Task: estimate the HSE06 result for PSY (space group Pnma, No. 62).
Answer: calculated band gap 0.9 eV

Q: What does r²SCAN+rVV10 give for Co3Pt7 (space group P4/mmm, No. 123)?
A: The calculated band gap is 0.0 eV.

Q: What does DD-r²SCANH with spin-orbit coupling give for sulvanite-type copper vanadium telluride?
A: The calculated band gap is 1.1 eV.

Q: What does r²SCAN+rVV10 give for Bi9In6K11 (space group P-1, No. 2)?
A: The calculated band gap is 0.3 eV.

Task: estimate the HSE06+D3 result for AgCdCuSiTe4 (space group I-4, No. 82).
Answer: calculated band gap 1.3 eV

Task: estimate the HSE06 result for Ge2O6V (space group C2/c, No. 15).
Answer: calculated band gap 2.8 eV

Task: estimate the r²SCAN+D4 result for BiSb2Te4 (space group R-3m, No. 166).
Answer: calculated band gap 0.0 eV

Experimentally, BiPdTe (P213) has a band gap of 0 eV (cobaltite type, a metal, no gap).
Q: What does HSE06 give for BiPdTe (space group P213)?
A: The calculated band gap is 0.0 eV.

Q: What does HSE06 give for O48Si23V (space group P1, No. 1)?
A: The calculated band gap is 3.1 eV.

Q: What does HSE06 give for Ag2AlInSe4 (space group I-4, No. 82)?
A: The calculated band gap is 1.6 eV.

Task: estimate the r²SCAN result for Hf3Ag4Ga4 (space group Immm).
Answer: calculated band gap 0.0 eV

Q: What does HSE06 give for O16P3Sb4Se (space group Cm, No. 8)?
A: The calculated band gap is 2.2 eV.

Task: estimate the HSE06 result for AgGaSe5Zn3 (space group P1, No. 1).
Answer: calculated band gap 2.0 eV

Q: What does r²SCAN+rVV10 give for O5PSb (space group C2/c, No. 15)?
A: The calculated band gap is 3.7 eV.

Task: estimate the HSE06 result for Ba2F20MoZr3 (space group P1, No. 1).
Answer: calculated band gap 3.7 eV

Task: estimate the r²SCAN+rVV10 result for Pb3Sn (space group P-4m2, No. 115).
Answer: calculated band gap 0.0 eV

Task: estimate the HSE06 result for Tl2CrO4 (thallium(I) chromate) (space group Pnma, No. 62).
Answer: calculated band gap 3.1 eV

Q: What does HSE06 give for K2Sn2S3 (space group I213)?
A: The calculated band gap is 1.5 eV.

When CsHf0.5W1.5O6 (alloy, Fd-3m) is measured, the band gap is 3.5 eV (diffuse reflectance).
Q: What does DD-RSH-CAM with spin-orbit coupling give for Cs2HfO12W3 (space group R-3m, No. 166)?
A: The calculated band gap is 4.8 eV.

Task: estimate the r²SCAN result for Ag2O6TeZr (space group R-3, No. 148).
Answer: calculated band gap 2.3 eV

Task: estimate the HSE06 result for Ba2O6PrRu (space group C2/m, No. 12) (remark: 4f levels left out).
Answer: calculated band gap 2.4 eV

Task: estimate the r²SCAN+rVV10 result for CaCuPd (space group Pnma, No. 62).
Answer: calculated band gap 0.0 eV

Q: What does HSE06 give for HfTeO5 (space group C2/c)?
A: The calculated band gap is 3.9 eV.

Task: estimate the HSEsol result for AlAu12Bi16La11 (space group P1, No. 1).
Answer: calculated band gap 0.2 eV